DFT results

In experiments on LaCoO3 (Pm-3m), the volume is 11.15 Å³/atom (diffraction). At the PBEsol level, rhombohedral perovskite lanthanum cobalt oxide shows an average volume per atom of 10.8 Å3/atom.